Compound & Symmetry & System & Method & Remark & Result & experiment \\
\hline
In5GaP4As2 & P3m1 & - & r2SCAN0 & - & theoretical largest gap near E$_F$ 1.883 eV; theoretical energy gap between occupied and unoccupied states 1.883 eV & - \\
tetragonal Al$_2$GaInSb$_4$ & I-4 & tin atom occupying an indium lattice site, substituted fraction x = 1/5 & r2SCAN & - & theoretical largest gap near E$_F$ 0.888 eV; theoretical energy gap between occupied and unoccupied states 0.000 eV & - \\
orthorhombic Ag$_2$BaGeS$_4$ & I222 & neutral silver on the barium site, simulation box of 32 atoms & HSE06 & - & theoretical largest gap near E$_F$ 1.605 eV; theoretical energy gap between occupied and unoccupied states 0.000 eV & undoped Ag2BaGeS4 (tetragonal, I-42m): band gap = 2.12 eV \\
chalcopyrite InAgSe$_2$ & I-42d & - & HSE03 & - & theoretical largest gap near E$_F$ 0.754 eV; theoretical energy gap between occupied and unoccupied states 0.754 eV & band gap = 1.2 eV \\
InScS$_3$ & - & neutral scandium vacancy defect in a sheet, simulation box of 20 atoms & PBEsol & doubtful: the cell, or its vacuum, may be too small for this result & theoretical largest gap near E$_F$ 1.176 eV; theoretical energy gap between occupied and unoccupied states 0.402 eV & - \\
VInO$_4$-V & - & manganese atom occupying an indium lattice site, substituted fraction x = 1/4 & LDA & doubtful & theoretical largest gap near E$_F$ 0.347 eV & - \\
Zr3S4Se2 & P-3m1 & - & mTASK & - & theoretical largest gap near E$_F$ 1.470 eV; theoretical energy gap between occupied and unoccupied states 1.470 eV & - \\
monoclinic ScBaNaSi$_2$O$_7$ & P2$_1$/m & - & revPBE0 & - & theoretical largest gap near E$_F$ 7.208 eV; theoretical energy gap between occupied and unoccupied states 7.208 eV & - \\
rhombohedral AlGa$_3$B$_3$N$_7$ & R3m & oxygen atom occupying a nitrogen lattice site (site 7 of 7), 3.57% O substitution & HSE06 & - & theoretical largest gap near E$_F$ 3.129 eV; theoretical energy gap between occupied and unoccupied states 0.000 eV & - \\
InGa5P4As2 & Cm & neutral Ga vacancy (site 3 of 5), 36-atom cell & GAM & - & theoretical largest gap near E$_F$ 0.961 eV; theoretical energy gap between occupied and unoccupied states 0.000 eV & - \\
monoclinic WNiO$_4$ & P2/c & scandium atom occupying a tungsten lattice site, substituted fraction x = 1/4 & B3LYP & not the ground state; doubtful & theoretical largest gap near E$_F$ 1.515 eV; theoretical energy gap between occupied and unoccupied states 1.515 eV & WNiO4 (P2/c): optical gap = 3.0 eV (from a Tauc plot that assumes an indirect gap, at room temperature, by optical absorption, on a platelet of compacted powder) \\
monoclinic TaOCl$_2$Br & C2/m & neutral bromine vacancy defect, simulation box of 30 atoms & HSE06+D3(BJ) & - & theoretical largest gap near E$_F$ 2.009 eV; theoretical energy gap between occupied and unoccupied states 1.438 eV; total spin moment per cell 1 μ_B; largest atomic spin magnetic moment 0.206 μ_B & - \\